Task: estimate the PBEsol result for karrooite (magnesium dititanate) (+1.6% biaxial strain parallel to (010)).
Answer: elastic strain energy 4.825 meV per atom and average of the two in-plane principal stresses (tension taken as positive) 4.457 GPa

Task: estimate the PBEsol result for chalcopyrite zinc germanium diarsenide [I$\bar{4}$2d] (uniaxial strain ∥ [100]: +2.4%, transverse dimensions constant).
Answer: elastic strain energy 3.978 meV per atom and uniaxial normal stress (compression negative) 2.376 GPa

Task: estimate the PBEsol result for In5AlP5Sb [Pmm2] (+1% uniaxial strain along [100]) (remark: doubtful: the gap is so narrow that the bands may be inverted).
Answer: orientationally averaged effective hole mass (harmonic average) 0.089 m0

Task: estimate the HISS result for IrCu4Ag [P3m1] (+3% uniaxial strain along [11-20]) (remark: doubtful: the average over energy may be far from the value at the Fermi level itself, and can even change the other way).
Answer: N(E) within ~0.2 eV of E$_{F}$ 0.329 states/eV per atom

Q: What does PET-OMat-S (machine-learned potential) give for BiSr$_{2}$I [P4/mmm]?
A: The formation energy from the elements is -1.2 eV per atom.

Task: estimate the PBEsol+SOC result for Co$_{2}$BO$_{3}$F [R$\bar{3}$c] (remark: not the ground state).
Answer: magnetization M 0.9 μ_B/atom

Task: estimate the SCAN result for YO$_{3}$ [Cmcm].
Answer: N(E) within ~0.2 eV of E$_{F}$ 0.154 states/eV per atom

Q: What does PET-MAD-S 1.6 (machine-learned potential) give for Cd$_{4}$SnSe$_{2}$Te$_{3}$ [R3m]?
A: The lowest zone-centre optic mode frequency (negative when imaginary) is 31.67 1/cm.

Task: estimate the r²SCAN result for CoMnGe [I4mm] (remark: doubtful: it relaxed to a cell whose proportions differ from the given one's by over 8%; without LO-TO splitting).
Answer: highest Γ-point phonon frequency 262 1/cm

Task: estimate the AM05 result for In5PSb4 [R3m].
Answer: N(E) within ~0.2 eV of E$_{F}$ 0.047 states/eV per atom

Task: estimate the HSE06 result for Ta$_{4}$BaC$_{6}$ [P4/mmm].
Answer: N(E) within ~0.4 eV of E$_{F}$ 0.349 states/eV per atom

Q: What does PBEsol give for CrTi$_{3}$N$_{2}$ [Imma]?
A: The volumetric mass density is 5.445 g/cm3, the mean nearest-neighbor separation is 1.990 Å, the lattice parameter along the a axis is 5.879 Å, the cell length b is 6.970 Å, the lattice parameter c is 6.656 Å and the average Cr-site bond length (3 nearest neighbors) is 1.958 Å.

Task: estimate the PBEsol result for Co6NiGe2Si2 [P3m1].
Answer: mean atomic volume 11 Å³ per atom

Task: estimate the LDA result for α-titanium(III) chloride (in the unit cell of CrCl$_{3}$).
Answer: N(E) within ~0.2 eV of E$_{F}$ 0.650 states/eV per atom, electron spin polarization in an energy window around E$_{F}$ 99.39 % and maximum site-projected spin moment 1.012 μ_B

Task: estimate the r²SCAN result for Al$_{2}$In$_{3}$P$_{4}$Sb [R3m].
Answer: electron effective mass m* 0.12 m0

Task: estimate the r²SCAN result for Ga$_{2}$TaZr$_{3}$C$_{2}$ [P$\bar{3}$m1].
Answer: calculated energy gap 0.0 eV

Q: What does PBEsol give for Ni$_{2}$CoNb$_{2}$Si$_{4}$ [P3m1]?
A: The formation energy from the elements is -0.3 eV per atom.

Q: What does TPSS give for Cd$_{2}$SrAs$_{2}$ [P$\bar{3}$m1] ([0001] axis strained uniaxially by +1.6%)?
A: The elastic strain energy is 1.349 meV per atom and the uniaxial normal stress (compression negative) is 1.060 GPa.

Q: What does HSE06 give for Au4CoSn2S7 [C2] (remark: not the ground state)?
A: The magnetization M is 0.2 μ_B/atom.

Experimentally, unstrained NbSe2 (P63/mmc) has a band gap of 0 eV (a metal, no gap).
Task: estimate the LDA result for 1T-niobium(IV) selenide ([1$\bar{1}$00] axis strained uniaxially by -1.2%).
Answer: calculated energy gap 0.0 eV

Task: estimate the PBEsol result for BeSnPBi [Cc] (remark: without LO-TO splitting).
Answer: highest Γ-point phonon frequency 612 1/cm

Q: What does MACE-MPA-0+D3(BJ) (machine-learned potential) give for lithium rubidium molybdate [P31c] (+1% biaxial strain parallel to (0001))?
A: The mean atomic volume is 19 Å³ per atom.

Q: What does DD-RSH-CAM give for Cs$_{3}$PSeS$_{2}$ [Cm] (Cm chemical order, 67% hetero-pairs)?
A: The calculated energy gap is 4.0 eV.

Q: What does PBEsol give for Ba4CaO5 [I4/m]?
A: The bulk elastic modulus is 78 GPa.